Simulation summary

GaAs grown in a hydrogen ambient (10^−1 bar, 875 °C, anion share 0.5) with Zn at a doping level of 10^19.25 cm⁻³ and given a post-growth anneal at 475 °C / HSE (33% exact exchange) defect and phase energies in mass action / log₁₀ solid solubility (cm⁻³) 20.05 / dopant supersaturation -0.386 eV
Lu3InC (lutetium indium carbide) (Pm-3m), (100) face / DFT (r2SCAN) / adsorption energy of intact H2 (r²SCAN) -0.16 eV
TbFe2Si2 (terbium iron silicide) (I4/mmm), (103) face, nonmagnetic calculation / DFT (r2SCAN) / electron work function 4.13 eV
YOs2B2 (yttrium osmium boride) (Fddd) / DFT (PBEsol) / theoretical density 11.38 g/cm³ / DOS at E_F 0.31 per eV per atom
LaMg2Ge2 (lanthanum magnesium germanide) (P4/mmm), (111) face / DFT (r2SCAN) / γ_surf 0.90 J m-2
Nb2CuPS2 (P6_3mc) / DFT (r2SCAN) / heat of formation -1.01 eV per atom
CoGa3 (Cmcm) / DFT (r2SCAN) / heat of formation -0.11 eV per atom; vs experimental value: CoGa3 (P42/mnm): formation enthalpy = -118 kJ/mol (give or take 0.023, by high-temperature direct synthesis calorimetry)
RePbO4Cl(110) surface (Pmn2_1) / HSE06, with the vacuum from r2SCAN+rVV10 / ionization energy (HSE06) 9.24 eV / EA (HSE06, most stable surface) 4.55 eV
CdP2O6 (cadmium metaphosphate) (I-4), gap: HSE06, wavelength: 589, thickness: 500 / r2SCAN with independent particles and HSE06's gap, at 589 nm / refractive index n at 589 nm (below the direct band gap) 1.58 / birefringence at 589 nm (if below the direct band gap) 0.030
LaNiSb (P63/mmc) / DFT (r2SCAN) / total magnetic moment per atom 0.00 μB/atom
La2Rh2Pb (Cmmm), (010) surface / PET-MAD / ΔE_ads of undissociated N2 (relaxed and computed with an ML potential) -0.51 eV
ScRh3B2 (scandium rhodium boride) (P6/mmm), (11-20) face / DFT (r2SCAN) / γ_surf 2.01 J m-2
ReTeSe (P-1) / r2SCAN+rVV10 / heat of formation -0.29 eV per atom
monoclinic GaAlO3 (C2/m) / r2SCAN+rVV10 / effective mass of electrons 0.35 m0
CsNb3Bi2Sb3 (P63/mmc), (0001) surface / r2SCAN+rVV10 / γ_surf 0.26 J m-2
ZrCu2P2 (zirconium copper phosphide) (P-3m1) / r2SCAN+rVV10 / heat of formation -0.78 eV per atom